{"compound": "RbBrCl2", "space_group": "R-3m", "system": "(0001) in-plane biaxial strain of +2%, no out-of-plane cell relaxation", "method": "DFT (PBEsol)", "effective mass of electrons [mₑ]": 0.97}
{"compound": "KCoO2", "space_group": "P6_3/mmc", "method": "r2SCAN meta-GGA", "effective mass of electrons [mₑ]": 1.44}
{"compound": "Rb3RhH6", "space_group": "Fm-3m", "system": "external pressure of 1.5 GPa", "method": "LMBJ", "effective mass of electrons [mₑ]": 0.72}
{"compound": "C13H10N4Te5", "space_group": "C2", "system": "+0.75% (010) biaxial strain", "method": "rVV10", "remark": "doubtful", "effective mass of electrons [mₑ]": 3.32}
{"compound": "LiGa2PSe2", "space_group": "I-4m2", "method": "DFT (PBEsol)", "effective mass of electrons [mₑ]": 0.15}
{"compound": "Sn7S5SeTe", "space_group": "R3m", "method": "GAM", "effective mass of electrons [mₑ]": 0.21}
{"compound": "NiPt3O8", "space_group": "P-3m1", "system": "+0.75% (0001) biaxial strain", "method": "rev-vdW-DF2", "effective mass of electrons [mₑ]": 1.86}
{"compound": "Sn2Cd3Se3Te2", "space_group": "R3m", "method": "DFT (PBEsol)", "effective mass of electrons [mₑ]": 0.57}
{"compound": "Na2TlPO4", "space_group": "I-42m", "method": "PBEsol+D3(BJ)", "effective mass of electrons [mₑ]": 0.67}
{"compound": "K4BeAsP", "space_group": "R3m", "method": "mTASK", "effective mass of electrons [mₑ]": 1.14}
{"compound": "C4H5N3O2", "space_group": "P1", "method": "r2SCAN+D3(BJ)", "effective mass of electrons [mₑ]": 2.65}
{"compound": "ScInSe3", "space_group": "P2_1/m", "method": "DFT (PBEsol)", "remark": "doubtful", "effective mass of electrons [mₑ]": 0.73}
{"compound": "Bi2O2Se", "space_group": "I4/mmm", "method": "HSE06 hybrid DFT", "effective mass of electrons [mₑ]": 0.19, "lab value": "electron mass 0.17 m_e (tetragonal anti-ThCr2Si2 type, single crystal, in the basal plane, Shubnikov-de Haas)"}
{"compound": "Ge4SPoTe2", "space_group": "Fmm2", "method": "r2SCAN meta-GGA", "effective mass of electrons [mₑ]": 0.18}
{"compound": "Ba2Sr2Se3Te", "space_group": "I4/mmm", "system": "at 6 GPa", "method": "DFT (PBEsol)", "effective mass of electrons [mₑ]": 0.31}
{"compound": "orthorhombic perovskite CdTiO3", "space_group": "Pnma", "system": "uniaxial strain ε = +0.8% along [001]", "method": "DFT (PBEsol)", "effective mass of electrons [mₑ]": 0.81}
{"compound": "LiInC", "space_group": "P63/mmc", "method": "DFT (PBEsol)", "remark": "doubtful: the gap is so narrow that the bands may be inverted", "effective mass of electrons [mₑ]": 0.05}
{"compound": "LuHI2", "space_group": "P6_3/mmc", "system": "lattice fixed to that of LaHI2", "method": "r2SCAN+D3(BJ)", "effective mass of electrons [mₑ]": 0.75}
{"compound": "CaO", "system": "-2.4% (110) biaxial strain", "method": "HSE12", "effective mass of electrons [mₑ]": 0.53, "lab value": "unstrained CaO (phase not stated): electron mass 0.5 m_e (700 K, Hall mobility)"}
{"compound": "Si6H12N3OP", "space_group": "R3m", "method": "r2SCAN+rVV10", "effective mass of electrons [mₑ]": 0.71}
{"compound": "CBr4", "space_group": "I-42m", "system": "external pressure of 1 GPa", "method": "SCAN+rVV10", "effective mass of electrons [mₑ]": 1.02}
{"compound": "YGaI2Cl2", "space_group": "P-1", "method": "HSE06 hybrid DFT", "remark": "doubtful", "effective mass of electrons [mₑ]": 1.31}
{"compound": "Ge2Bi2Se5", "system": "nanosheet, ε_biax = -0.5% in plane", "method": "DFT (PBEsol)", "effective mass of electrons [mₑ]": 0.11}
{"compound": "Ba2YNbO6", "space_group": "Fm-3m", "system": "+0.8% biaxial strain in the (001) plane", "method": "r2SCAN meta-GGA", "remark": "doubtful", "effective mass of electrons [mₑ]": 0.72}